DFT results

CsCl-type FeSi
functional: PBEsol
density: 6.828 g/cm³
⟨dNN⟩: 2.367 Å
lattice constant a: 2.733 Å
minimum pair distance r_min around Fe sites: 2.367 Å
expt.: FeSi (P213): density = 6.1 g/cm³ (300 K); FeSi (Pm-3m): a = 2.77 Å (film, X-ray diffraction)

Ca2NiPtO6 in P-3m1
functional: PBEsol
density: 5.923 g/cm³
⟨dNN⟩: 1.997 Å
lattice constant a: 5.195 Å
unit-cell edge length c: 5.157 Å
d_avg (Ca site to first-shell neighbours): 2.831 Å

CoPt2PdSi4 in Pm
functional: r2SCAN
density: 9.848 g/cm³
⟨dNN⟩: 2.358 Å
lattice constant a: 5.415 Å
b-axis length: 3.500 Å
unit-cell edge length c: 5.942 Å
β angle of the conventional unit cell: 90.45 deg

ErTi3N4 in P63/mmc
functional: PBEsol
density: 7.499 g/cm³
⟨dNN⟩: 2.129 Å
lattice constant a: 3.039 Å
unit-cell edge length c: 20.32 Å
mean distance d_avg of the 6 nearest atoms from the Er site: 2.336 Å

KCoGaF6 in P312
functional: r2SCAN
density: 3.451 g/cm³
⟨dNN⟩: 2.004 Å
lattice constant a: 5.265 Å
unit-cell edge length c: 5.647 Å
mean distance d_avg of the 4 nearest atoms from the Co site: 2.035 Å

Au7AgCoSn3 in Imm2
functional: r2SCAN
density: 14.24 g/cm³
⟨dNN⟩: 2.903 Å
lattice constant a: 4.223 Å
b-axis length: 4.281 Å
unit-cell edge length c: 24.53 Å
mean distance d_avg of the 12 nearest atoms from the Co site: 2.919 Å

ZrMnNi6 in P4/mmm
functional: r2SCAN
density: 8.595 g/cm³
⟨dNN⟩: 2.524 Å
lattice constant a: 5.146 Å
unit-cell edge length c: 3.636 Å
mean distance d_avg of the 12 nearest atoms from the Mn site: 2.543 Å

Mg2CuFeO3Se in P4/nmm
functional: PBEsol
density: 4.902 g/cm³
⟨dNN⟩: 2.063 Å
lattice constant a: 3.690 Å
unit-cell edge length c: 14.68 Å
d_avg (Mg site to first-shell neighbours): 2.114 Å

Sc4C3 in I-43d, +0.5% biaxial strain in the (001) plane
functional: HSE06
density: 3.806 g/cm³
⟨dNN⟩: 2.247 Å
minimum first-shell distance around Sc: 2.246 Å
d_max from Sc to its first coordination shell: 2.254 Å
εzz (z normal to the (001) plane): -0.290 %

TiNiPt2AlGa in Amm2
functional: r2SCAN
density: 11.59 g/cm³
⟨dNN⟩: 2.569 Å

BaAg2SnSe4 in I-4
functional: r2SCAN
density: 5.812 g/cm³
⟨dNN⟩: 2.702 Å
expt.: BaAg2SnSe4 (orthorhombic, I222): density = 5.941 g/cm³ (calculated from X-ray cell)

CoAgAl6 in P-6m2
functional: r2SCAN
density: 4.381 g/cm³
⟨dNN⟩: 2.469 Å
lattice constant a: 4.276 Å
unit-cell edge length c: 7.868 Å
mean distance d_avg of the 11 nearest atoms from the Ag site: 2.736 Å

ordered MgS0.25Se0.5Te0.25 in Ama2
functional: HSE06
density: 3.191 g/cm³
⟨dNN⟩: 2.532 Å
lattice constant a: 8.492 Å
b-axis length: 8.499 Å
unit-cell edge length c: 11.96 Å

Hf3Pt2CoAl3 in P-62m
functional: r2SCAN
density: 11.80 g/cm³
⟨dNN⟩: 2.622 Å
lattice constant a: 7.089 Å
unit-cell edge length c: 3.446 Å
mean distance d_avg of the 6 nearest atoms from the Co site: 2.451 Å

WZr3S4Se2Te2 in P3m1
functional: r2SCAN+D3(BJ)
density: 5.842 g/cm³
⟨dNN⟩: 2.630 Å
lattice constant a: 3.539 Å
unit-cell edge length c: 52.36 Å
mean distance d_avg of the 6 nearest atoms from the Zr site: 2.702 Å

ScAlSb2 in P63mc
functional: r2SCAN+D3(BJ)
density: 4.721 g/cm³
⟨dNN⟩: 2.677 Å
lattice constant a: 4.229 Å
unit-cell edge length c: 14.33 Å
mean distance d_avg of the 3 nearest atoms from the Sc site: 2.851 Å

Mn5Mo2 in I4/mmm
functional: r2SCAN
remark: doubtful
density: 7.598 g/cm³
⟨dNN⟩: 2.632 Å
lattice constant a: 3.129 Å
unit-cell edge length c: 20.83 Å
d_avg (Mn site to first-shell neighbours): 2.763 Å

TaPtSi in F-43m
functional: r2SCAN
density: 12.59 g/cm³
⟨dNN⟩: 2.587 Å
lattice constant a: 5.974 Å
minimum pair distance r_min around Pt sites: 2.587 Å

Al2O3 in Pnma
functional: HSE06
remark: doubtful: a label or description may not fit the structure that was computed
density: 3.022 g/cm³
unit-cell edge length c: 14.95 Å
expt.: Al2O3 (phase not stated): density = 3980 kg/m³, or 3.98 g/cm³ (ceramic, 99.5% Al2O3)

Hf3NiC in Cmcm
functional: r2SCAN
density: 12.56 g/cm³
⟨dNN⟩: 2.348 Å
lattice constant a: 3.282 Å
b-axis length: 11.13 Å
unit-cell edge length c: 8.774 Å
mean distance d_avg of the 6 nearest atoms from the C site: 2.285 Å

Hf3Zr3RuSb2 in P-62m
functional: r2SCAN
density: 9.976 g/cm³
⟨dNN⟩: 2.835 Å
lattice constant a: 7.825 Å
unit-cell edge length c: 3.621 Å
mean distance d_avg of the 6 nearest atoms from the Ru site: 2.640 Å

ordered Bi2Se2Te0.5S0.5 in C2/m
functional: r2SCAN+rVV10
density: 7.352 g/cm³
⟨dNN⟩: 2.900 Å
lattice constant a: 19.85 Å
b-axis length: 4.172 Å
unit-cell edge length c: 7.209 Å
β angle of the conventional unit cell: 97.10 deg

Sc5HfMn4 in P4/mmm
functional: r2SCAN
density: 5.098 g/cm³
⟨dNN⟩: 2.952 Å
lattice constant a: 3.372 Å
unit-cell edge length c: 17.85 Å
mean distance d_avg of the 8 nearest atoms from the Mn site: 2.932 Å

TiTa in Pmmn
functional: PBEsol
density: 11.11 g/cm³
⟨dNN⟩: 2.791 Å
lattice constant a: 3.307 Å
b-axis length: 4.459 Å
unit-cell edge length c: 9.277 Å
d_avg (Ta site to first-shell neighbours): 2.943 Å